DFT results

When a neutral Zn-on-Mg antisite (Zn(Mg)) in MgZn3O4 in Pm, no. 6 (32-atom cell) is calculated with PBE+D3(BJ), the calculated widest gap near the Fermi level is 1.244 eV and the calculated gap between filled and empty levels is 1.244 eV. Experimentally, Mg0.25Zn0.75O (alloy, wurtzite, P63mc) has a band gap of 3.8 eV (film, 300 K, optical absorption).
We ran PBEsol on AuAl(001) in Pnma, no. 62 (9.4 Å film) and found that its mean distance to the nearest neighbour is 2.568 Å, its distance between the film's outermost nuclei is 7.825 Å and its shortest distance between two atoms is 2.544 Å.
We ran LDA on NbOI2 in C2 (remark: doubtful) and found that its volume is 26 Å³ per atom.
We ran PBE+D3(BJ) on a 2D sheet of MnBiSbTe4 in R3m, no. 160 (2 layers) and found that its ionization energy is 4.4 eV.
We ran vdW-DF2 on Ti replacing Sc (Ti(Sc)) (site 1 of 2) in Sc2PbSnO6 in R3, no. 146 (1 in 6) (remark: doubtful: it includes the strain energy of another functional's geometry) and found that its substitution energy is 1.2 eV.
We ran PBEsol on neutral interstitial F (F(i)) in CaF2 in I4/mmm, no. 139 (under +1.5% of biaxial strain in the (001) plane, 24-atom cell) and found that its calculated widest gap near the Fermi level is 7.021 eV and its calculated gap between filled and empty levels is 0.000 eV. Measurements on undoped CaF2 (Fm-3m) find a band gap of 12.2 eV.
When Y3Ru(100) in Pnma, no. 62 (3.6 Å film) is calculated with PBEsol, the mean distance to the nearest neighbour is 2.799 Å, the distance between the film's outermost nuclei is 3.140 Å and the shortest distance between two atoms is 2.751 Å.
We ran PBEsol on Pt2Li3AgH4 in C2, no. 5 and found that its mean distance from Ag to its nearest neighbour is 1.860 Å.
When ZnCdC2O6 in R-3, no. 148 is calculated with PBE+D3(BJ), the hole mass (harmonic mean over directions) is 1.720 m_e.
When SiGe(001) in C2/m, no. 12 (13.4 Å film, hydrogen-capped) is calculated with AM05 (remark: doubtful: it includes the strain energy of another functional's geometry), the surface energy relative to the bulk and H2 molecules is 0.240 J/m².
We ran HSE06+D3(BJ) on a neutral Ga vacancy in GaAl2PAs2 in P3m1 (24-atom cell) (remark: doubtful: the moment doesn't fit the electron count, so bands are partly filled on this k-mesh) and found that its calculated widest gap near the Fermi level is 0.988 eV, its calculated gap between filled and empty levels is 0.000 eV, its net spin moment of the cell is 1.5 μB and its largest spin moment on one atom is 0.238 μB.
We ran PBEsol+SOC on Pt replacing Ir (Pt(Ir)) in A15 Mo3Ir (25% Pt) and found that its density of states within about 0.4 eV of the Fermi level is 1.075 states/eV per atom.
We ran vdW-DF-cx on the (111) surface of antifluorite Li2Te in Fm-3m (11.3 Å film) (remark: doubtful: it includes the strain energy of another functional's geometry) and found that its surface energy is 0.4 J/m².
When F replacing O (F(O)) (site 1 of 2) in Rb3TaO8 in I-42m, no. 121 (1 in 16) is calculated with SevenNet-l3i5+D3(BJ) (machine-learned potential), the substitution energy is -2.6 eV.
When a neutral O monovacancy (V(O)) in ilmenite-type MgGeO3 (40-atom cell, from the pure elements) is calculated with PBEsol, the formation energy is 5.0 eV.
When orthorhombic NiGe(010) (6.9 Å film) is calculated with RPBE, the density of states within about 0.4 eV of the Fermi level is 0.587 states/eV per atom.